Computed values

Crystal	Symmetry	System	Theory	Result	experiment
MgHg2F6	P-31m	-	HSE	computed bandgap energy 3.52 eV	-
MoO₃	Cmcm, No. 63	biaxially strained by -1.6% in the (100) plane	r2SCAN+rVV10	strain energy per atom 5.073 meV atom⁻¹; mean in-plane stress σ∥ (positive = tensile) -3.882 GPa	-
NaYIn₂Cl₆	R3, No. 146	-	GGA-PBEsol	volume 28.5 Å³/atom	-
TlTeS	P21/c	-	r²SCAN	density of states N(E) averaged over approximately EF ± 0.4 eV 0.250 states/eV per atom	-
Cu₂ZnSnS₄	Ama2, No. 40	under uniaxial strain of +1.6% in the [100] direction	GGA-PBEsol	density of states N(E) averaged over approximately EF ± 0.4 eV 0.302 states/eV per atom; strain energy per atom 0.954 meV atom⁻¹; uniaxial stress (+ tensile, − compressive) 0.949 GPa	-
Ti₄Mn₃Ru	Pmmm, No. 47	(001)-plane biaxial strain: -2.4%, cell clamped out of plane	GGA-PBEsol	average nearest-neighbor distance ⟨dNN⟩ 2.510 angstrom; shortest Ru–X distance (X in the first shell) 2.518 angstrom; maximum distance from Ru to its first-shell neighbors 2.598 angstrom	-
fcc Ar	Fm3̄m, No. 225	-	rev-vdW-DF2	G_Hill 1.95 GPa; VRH-averaged elastic modulus E 4.99 GPa; elastic constant C11 5.07 GPa; elastic constant C12 3.06 GPa; elastic constant C44 3.04 GPa	shear modulus 1 GPa (solid, 76.8 K, Hill average of single-crystal elastic constants), Young's modulus 3.5 GPa (solid, 0 K), C11 4.24 GPa (fcc, 10 K), C12 1.83 GPa (solid, single crystal, 0 K, ultrasonic pulse echo), C44 2 GPa (fcc, adiabatic, low temperature)
Ac₂O₃	P3̄m1, No. 164	biaxially strained by -3% in the (0001) plane	OFR2	average electron effective mass 0.32 mₑ	-
Ag₂SnTe₃	Cmc2₁, No. 36	-	r²SCAN	ΔEf -0.16 eV per atom	-
NiSe₂	C2/m, No. 12	(001)-plane biaxial strain: +3.6%, cell clamped out of plane	r²SCAN	density of states N(E) averaged over approximately EF ± 0.2 eV 0.551 states/eV per atom; strain energy per atom 28.78 meV atom⁻¹; mean in-plane stress σ∥ (positive = tensile) 6.487 GPa	-
beta-Sn	I41/amd	+1.2% uniaxial strain along [001]	GFN1-xTB (tight binding)	volume 22.5 Å³/atom	unstrained Sn (I41/amd): volume 27.06 Å³/atom (298 K, diffraction)
Zr₂CoPtCu₂Al₂	P4̄m2, No. 115	-	HSE	volume 15.1 Å³/atom	-
NiSi2P3	Imm2	+3% uniaxial strain along [001], other dimensions held	r²SCAN	average nearest-neighbor distance ⟨dNN⟩ 2.233 angstrom; shortest Si–X distance (X in the first shell) 2.273 angstrom; maximum distance from Si to its first-shell neighbors 2.295 angstrom	-
Sc₂FeAlC	P4/mmm, No. 123	-	MACE-MPA-0 (machine-learned potential)	volume 15.0 Å³/atom	-
BeCu₂PbSe₄	Aem2, No. 39	-	r²SCAN	density ρ 6.096 g/cm^3; average nearest-neighbor distance ⟨dNN⟩ 2.360 angstrom; cell length a 7.938 angstrom; lattice parameter b 7.915 angstrom; cell parameter along the c axis 11.43 angstrom	-
Fe2MnPt	Fm-3m	-	r²SCAN	density of states N(E) averaged over approximately EF ± 0.2 eV 0.705 states/eV per atom; mean Fermi speed 3.762 10⁵ m/s; spin polarization near EF -61.59 %; largest single-site spin moment (m_max) 3.520 Bohr magnetons	-